DFT results

Within DFT-PBEsol, Mg-site Te in karrooite (magnesium dititanate) (space group Cmcm) (1 in 6) (remark: doubtful) is found to have a substitutional energy of 7.28 eV. Within DFT-PBEsol, Fr₃KBrCl₃ (space group Amm2) is found to have a one-third of the trace of the high-frequency dielectric tensor of 2.627 and a zero-frequency electronic refractive index (directional average) of 1.621. CuNi₅In₂ (space group Amm2) was studied in DFT (r2SCAN), where its average distance from Ni to its 12 nearest neighbors equals 2.619 angstrom. Se-site As in BeAg₂GeSe₄ (space group I4̄) (1 in 16) was studied in r2SCAN+D3(BJ), where its calculated maximum gap around the Fermi energy equals 0.718 eV and its calculated energy gap between occupied and unoccupied states equals 0.266 eV. Within DFT-PBEsol, a 2D sheet of ruthenium triiodide (RuI₃) is found to have a lattice parameter a of 6.786 angstrom and a vertical distance between the top and bottom atoms of 3.010 angstrom. Within DFT-PBEsol, V₈MoW₃Ni₄ (space group I4/mmm) (remark: doubtful: the cell and its end members may not have kept one structure) is found to have a mixing enthalpy with respect to P4/mmm V₂MoNi and P4/mmm V₂WNi of 0.157 meV per atom. A (110)-oriented surface of TaVW₄ (space group P4/mmm) (6.7 Å film) was studied in HSE12+SOC (remark: doubtful: it includes the strain energy of another functional's geometry), where its surface energy γ equals 3.70 J/m². The (110) surface of Y5CuIn4 (space group P4/mmm) (7.4 Å film) was studied in hybrid DFT (HSE06), where its N(E) within ~0.2 eV of EF equals 0.592 states/eV per atom. Sb-site P (site 2 of 4) in In₅AlAs₂Sb₄ (space group P1) (1 in 12) was studied in SevenNet-l3i5 (machine-learned potential), where its substitutional energy equals -0.37 eV. Within HISS, Sc₅CNCl₇ (space group P1) (close pair) (remark: doubtful: it includes the strain energy of another functional's geometry) is found to have a pairwise interaction energy ΔE_int (positive = repulsive) of 0.115 eV. Within DFT-PBEsol, Cs-site Rb in cubic potassium cesium antimonide (1 in 8) is found to have a substitutional energy of 0.09 eV. Within HISS+SOC, a (001)-oriented surface of IrInO₄ (space group P2/c) (5.3 Å film) (remark: doubtful) is found to have a calculated direct gap Eg,dir of 2.288 eV. Within DFT (r2SCAN), Si substituting for Al (site 2 of 5) in La2AuAl7 (space group P4mm) (1 in 28) is found to have a substitutional energy of 0.14 eV. Within DFT (r2SCAN), SmBi₂O₄Br (space group P4/mmm) is found to have a N(E) within ~0.4 eV of EF of 0.341 states/eV per atom, a spin polarisation near the Fermi level of 99.93 % and a maximum local spin moment of 4.987 Bohr magnetons. A neutral missing Nb atom in Nb₂PtPd₉ (space group P4/mmm) (24-atom cell) was studied in hybrid DFT (HSE06) (remark: doubtful), where its N(E) within ~0.4 eV of EF equals 0.448 states/eV per atom. Within DFT (r2SCAN), a film with its surfaces parallel to the (110) planes of GdCu₂In (about 9 Å thick, with Lu for the outermost Gd) is found to have a maximum local spin moment of 7.162 Bohr magnetons. Sn-site Rh in lanthanum stannate pyrochlore (1 in 8) was studied in DFT-PBEsol, where its calculated energy gap between occupied and unoccupied states equals 0.000 eV. A (100)-oriented surface of SrAgZn₂In (space group Imm2) (8.6 Å film) was studied in DFT (r2SCAN), where its average nearest-neighbor distance equals 2.743 angstrom, its distance between the top and bottom atomic planes of the slab equals 6.629 angstrom and its shortest nearest-neighbor distance equals 2.528 angstrom. A neutral Ga antisite on the Sc site in ScNi₄Ga (space group Cmmm) (36-atom cell) was studied in optPBE-vdW, where its N(E) within ~0.4 eV of EF equals 0.706 states/eV per atom. Within HSE06@PBE, PbCl2-type tin(II) chloride is found to have a calculated maximum gap around the Fermi energy of 3.919 eV and a calculated energy gap between occupied and unoccupied states of 3.919 eV. In the lab, SnCl2 (Pnma) shows a band gap of 3.9 eV. A neutral Pt antisite on the Si site in CaPt₂GeSi (space group P4/nmm) (30-atom cell) was studied in DFT (r2SCAN), where its N(E) within ~0.4 eV of EF equals 0.445 states/eV per atom. Within DFT (r2SCAN), Y₄Au₃Zn (space group P4/mmm) is found to have a N(E) within ~0.4 eV of EF of 0.596 states/eV per atom. A (100)-oriented surface of LaRuIrGa₂ (space group I4̄m2) (4.4 Å film) was studied in vdW-DF-cx (remark: doubtful: it includes the strain energy of another functional's geometry), where its surface energy γ equals 1.77 J/m². The neutral Hf self-interstitial in HfPd₉Bi₂ (space group P4/mmm) (24-atom cell) was studied in hybrid DFT (HSE06), where its N(E) within ~0.4 eV of EF equals 0.373 states/eV per atom. Within rVV10, a 2D sheet of Zr₃NbS₈ (space group R3̄m) (2 layers) is found to have a cleavage energy of 0.38 J/m². A (100)-oriented surface of BaAg₂InSe₄ (space group I4̄2m) (7.2 Å film) was studied in DFT-PBEsol, where its N(E) within ~0.2 eV of EF equals 0.878 states/eV per atom. Within Stillinger-Weber (force field), cadmium(II) sulfide (CdS) (space group R3m) is found to have a volume of 24.8 Å^3/atom. When CdS (F-43m) is measured, the volume is 24.81 Å³/atom (diffraction). Within DFT-PBEsol, the (100) surface of Cs2TlCl5 (space group I4mm) (19.3 Å film) is found to have a surface energy γ of 0.09 J/m². IrGa₂O₆ (space group Pnnm) was studied in MACE-MPA-0 (machine-learned potential), where its heat of formation equals -1.37 eV per atom. La₃Y₅O₁₂ (space group Pm) was studied in DFT-PBEsol, where its mixing enthalpy with respect to Pnma Y₂O₃ and Pnma La₂O₃ equals 23.27 meV per atom and its directionally averaged hole effective mass (harmonic mean) equals 2.082 m_0. Within r2SCAN+SOC, a (110)-oriented surface of LaScZn₂ (space group P4/mmm) (4.9 Å film) is found to have a calculated E_gap of 0.00 eV. Within DFT (LDA), the (101) surface of Sc2BiO2 (space group I4/mmm) (3.5 Å film) (remark: doubtful: it includes the strain energy of another functional's geometry) is found to have a surface energy γ of 0.94 J/m².